Calculated properties

lanthanum gallium telluride La<sub>2</sub>GaTe (space group Cmcm)
functional: DFT (r2SCAN)
remark: without LO-TO splitting
ω<sub>max</sub>(Γ): 151 cm^-1

RuRhZnSn intermetallic (space group F-43m)
functional: DFT (PBEsol)
remark: doubtful: differences from other cells or methods may come from unequal k-meshes, smearings or other settings; without LO-TO splitting
ω<sub>max</sub>(Γ): 211 cm^-1

Ga2AlNP2 (space group I-4m2)
functional: PET-OMAD-S (machine-learned potential)
remark: without LO-TO splitting
ω<sub>max</sub>(Γ): 508 cm^-1

IBr (space group Cmcm), on the lattice of ICl
functional: PET-OMat-S+D3(BJ) (machine-learned potential)
remark: doubtful: it relaxed to a cell whose proportions differ from the given one's by over 8%; without LO-TO splitting
ω<sub>max</sub>(Γ): 192 cm^-1

ordered Ge<sub>0.25</sub>Si<sub>0.75</sub> (space group I-42d), +3% uniaxial deformation along [100], cell otherwise fixed
functional: GFN1-xTB (tight binding)
remark: without LO-TO splitting
ω<sub>max</sub>(Γ): 410 cm^-1
observed: Ge0.25Si0.75 (diamond-type random alloy, Fd-3m): highest zone-centre phonon = 502 cm⁻¹ (film, 300 K, Raman scattering)

double perovskite strontium aluminum niobate
functional: DFT (r2SCAN)
remark: without LO-TO splitting
ω<sub>max</sub>(Γ): 848 cm^-1

zirconium molybdenum selenide ZrMoSe<sub>4</sub> (space group Pmmn), same cell size and shape as ZrMoS<sub>4</sub>
functional: r2SCAN+rVV10
remark: without LO-TO splitting
ω<sub>max</sub>(Γ): 318 cm^-1

ordered BaS<sub>0.8</sub>Se<sub>0.2</sub> (space group C2/m)
functional: DFT (r2SCAN)
remark: without LO-TO splitting
ω<sub>max</sub>(Γ): 214 cm^-1

iridium palladium silicide IrPdSi (space group F-43m)
functional: PET-OMat-S (machine-learned potential)
remark: without LO-TO splitting
ω<sub>max</sub>(Γ): 349 cm^-1

BaAuSn (space group P63/mmc)
functional: DFT (PBEsol)
remark: without LO-TO splitting
ω<sub>max</sub>(Γ): 158 cm^-1

TaMnCoAl (space group F-43m), at 4.5 GPa
functional: DFT (r2SCAN)
remark: without LO-TO splitting
ω<sub>max</sub>(Γ): 354 cm^-1

calcium manganese fluoride CaMnF<sub>6</sub> (space group R-3), biaxially strained by +1.5% in the (0001) plane, cell otherwise fixed
functional: SevenNet-l3i5 (machine-learned potential)
remark: without LO-TO splitting
ω<sub>max</sub>(Γ): 597 cm^-1

BeNa<sub>2</sub>I<sub>3</sub>Br (space group Cm)
functional: DFT (PBEsol)
remark: without LO-TO splitting
ω<sub>max</sub>(Γ): 477 cm^-1

Si<sub>3</sub>CGe<sub>2</sub> (space group I-4m2), -3.6% uniaxial deformation along [110], cell otherwise fixed
functional: DFT (r2SCAN)
remark: without LO-TO splitting
ω<sub>max</sub>(Γ): 612 cm^-1

HgIn<sub>4</sub>Sb<sub>4</sub>S (space group R3m)
functional: DFT (r2SCAN)
remark: without LO-TO splitting
ω<sub>max</sub>(Γ): 299 cm^-1

hafnium platinum silicide HfPtSi (space group Pnma)
functional: DFT (PBEsol)
remark: without LO-TO splitting
ω<sub>max</sub>(Γ): 400 cm^-1